wurtz-kesterite Li2ZnSnSe4 / HSE06 / calculated energy gap: 2.6 eV; vs expt.: band gap = 2.0 eV (powder, diffuse reflectance)
GdN (Fm-3m) / vdW-DF-cx / calculated energy gap: 0.0 eV; vs expt.: GdN (Fm-3m): band gap = 0.95 eV (film, 95 nm, optical absorption)
PbCl2-type BaBr2 / MACE-MPA-0 (a learned potential that was trained on PBE), at its own relaxed structure and not DFT's / atomic volume: 36 Å³ per atom; vs expt.: volume = 33.90 Å³/atom (diffraction)
zinc-blende GaSb (F-43m), on the r2SCAN+rVV10 structure / G0W0 from HSE06 / calculated minimum direct band gap: 1.08 eV; vs expt.: band gap = 0.68 eV (zinc-blende, direct)
cobalt phosphide CoP2 (P2_1/c, monoclinic) / HSEsol / atomic volume: 12 Å³ per atom
cesium osmium oxide CsOs2O6 (Fd-3m, cubic) / optB88-vdW / atomic volume: 15 Å³ per atom
Bi6Cu3S10I (Pnma) / r2SCAN / cohesive energy E_coh: 3.20 eV/atom
CdI2-type ZrSe2, geometry from r2SCAN plus rVV10 nonlocal correlation / QSGW with the vertex / calculated minimum direct band gap: 2.08 eV; vs expt.: smallest direct gap = 1.61 eV